First-principles data

PBEsol+U+SOC gives BaMnO₆W (P312, No. 149) (remark: doubtful) a directional harmonic mean hole mass ⟨1/mh*⟩⁻¹ of 2.641 m_0.

DFT-PBEsol gives NbAuLi (Cmme) (at 3 GPa) a D(E) averaged from about 0.2 eV below to about 0.2 eV above EF of 0.479 states/eV per atom.

TM gives Ag₂Au₂CsP₂Rb (C2, No. 5) (remark: doubtful) an electron band mass of 0.36 m_0.

DFT (LDA) gives HfZrSnS6 (Cm) (-1% biaxial strain in the (001) plane) a calculated VBM–CBM gap of 0.6 eV.

HLE16 gives AlGaS₄Sr (P4/nbm, No. 125) a one-third of the trace of the high-frequency dielectric tensor of 3.964, an orientationally averaged refractive index in the long-wavelength limit of 1.991 and a double refraction (ne − no) of 0.174.

MS2 predicts that rhombohedral perovskite KNbO₃ has a formation energy from the elements of -2.7 eV atom⁻¹. In the lab, KNbO3 (orthorhombic perovskite, Amm2) shows a formation enthalpy of -1336 kJ/mol (powder, 298 K, oxide melt solution calorimetry with thermochemical cycle).

DFT-PBEsol predicts that chalcopyrite N₂SiZn has a directional harmonic mean hole mass ⟨1/mh*⟩⁻¹ of 1.179 m_0, a Voigt–Reuss–Hill shear modulus of 120.3 GPa, a VRH Young's modulus of 303.4 GPa, a C11 of 314.4 GPa and a C12 of 149.2 GPa.

SevenNet-l3i5 (machine-learned potential) predicts that MoW₃ (Immm, No. 71) has a lowest zone-center optical phonon frequency (negative if imaginary) of 104.9 1/cm.

DFT-PBEsol predicts that Se₃Sn₄Te (R3̄m, No. 166) (+0.75% biaxial strain in the (0001) plane) (remark: without LO-TO splitting) has a highest optical phonon frequency at Γ of 155 1/cm.

TM predicts that Cd₂RuSc₂ (I4/mmm, No. 139) has a formation energy from the elements of -0.4 eV atom⁻¹.

DFT-HSE06 gives CuLaY₄ (P4/mmm, No. 123) a calculated VBM–CBM gap of 0.0 eV.

DFT-PBEsol predicts that HfMo₂Nb (Pm, No. 6) has a ν (Hill average) of 0.348, a polycrystalline longitudinal sound velocity of 4.996 km s⁻¹, a vt (polycrystal) of 2.410 km s⁻¹ and a θD from the mean sound velocity of 313.7 K.